Simulation summary

1. GeInTe3, P(Te) in a sheet, with 16.7% phosphorus: DFT-HSE06 calculated maximum bandgap in the neighbourhood of the Fermi energy 1.106 eV, calculated HOMO-LUMO gap 0.000 eV
2. K2CdPbO4 (space group P2/m): AM05 calculated maximum bandgap in the neighbourhood of the Fermi energy 1.176 eV, calculated HOMO-LUMO gap 0.806 eV
3. BiCa4ITe2 (space group I4/mmm), Sn(Bi), 1 out of 4: DFT (LDA) (remark: doubtful) calculated maximum bandgap in the neighbourhood of the Fermi energy 0.580 eV, calculated HOMO-LUMO gap 0.000 eV
4. AuGaTe2 (space group P1): HSE06+D3(BJ) calculated maximum bandgap in the neighbourhood of the Fermi energy 0.676 eV, calculated HOMO-LUMO gap 0.676 eV
5. AlBN2 (space group P-4m2), neutral V(B), 32 atoms per supercell: DFT (LDA) (remark: doubtful: the cell, or its vacuum, may be too small for this result) calculated maximum bandgap in the neighbourhood of the Fermi energy 1.266 eV, calculated HOMO-LUMO gap 0.000 eV
6. Zn4P6N12O (space group I-43m), In substituting for Zn, 1 in 8: DFT-HSE06 calculated maximum bandgap in the neighbourhood of the Fermi energy 2.166 eV, calculated HOMO-LUMO gap 1.280 eV, M_tot per cell 1 μ_B, maximum local spin moment 0.188 μ_B
7. Pd2PtSe3Te3, neutral Pt(Te) in a sheet, 36 atoms per supercell: HSE12 calculated maximum bandgap in the neighbourhood of the Fermi energy 1.354 eV, calculated HOMO-LUMO gap 1.354 eV
8. AlH6IO4 (space group C2/c), Te(I), 1 out of 4: DFT-HSE06 calculated maximum bandgap in the neighbourhood of the Fermi energy 2.853 eV, calculated HOMO-LUMO gap 1.445 eV, M_tot per cell 1 μ_B, maximum local spin moment 0.452 μ_B
9. Al2GaN5Sc2 (space group Imm2), neutral N(i), 50 atoms per supercell: RS-DDH (remark: doubtful) calculated maximum bandgap in the neighbourhood of the Fermi energy 2.168 eV
10. palmierite-type Ba3Nb2O8 (space group R-3m), Lu(Ba) (6-fold site), 1 out of 12: DFT-HSE06 calculated maximum bandgap in the neighbourhood of the Fermi energy 5.567 eV, calculated HOMO-LUMO gap 0.000 eV
11. Ga3In2P3Sb2 (space group Cm): M05 (remark: doubtful) calculated maximum bandgap in the neighbourhood of the Fermi energy 0.499 eV, calculated HOMO-LUMO gap 0.499 eV
12. NaPPdS4 (space group Fmmm), neutral Pd(i), 28 atoms per supercell: DFT-HSE06 calculated maximum bandgap in the neighbourhood of the Fermi energy 1.731 eV
13. Be2F5Rb (space group C2): r2SCAN+D3(BJ) calculated maximum bandgap in the neighbourhood of the Fermi energy 8.369 eV, calculated HOMO-LUMO gap 8.369 eV
14. wolframite-type NiMoO4 (space group P2/c), Cu substituting for Ni, 1 in 4: r2SCAN+rVV10 (remark: not the ground state) calculated maximum bandgap in the neighbourhood of the Fermi energy 0.579 eV, calculated HOMO-LUMO gap 0.351 eV [experimental value: undoped NiMoO4 (P2/c): band gap 1.7 eV (polycrystal, 295 K, optical reflectance edge)]
15. M'-yttrium tantalate (space group P2/c): DFT-PBEsol calculated maximum bandgap in the neighbourhood of the Fermi energy 4.029 eV, calculated HOMO-LUMO gap 4.029 eV [experimental value: optical gap 5.1 eV (at an unstated temperature, from absorption and luminescence, on a powder)]
16. ZrVF6 (space group I4/mmm), neutral Zr-on-V antisite, 32-atom cell: DFT-HSE06 calculated maximum bandgap in the neighbourhood of the Fermi energy 1.666 eV, calculated HOMO-LUMO gap 0.000 eV, M_tot per cell 1 μ_B, maximum local spin moment 2.694 μ_B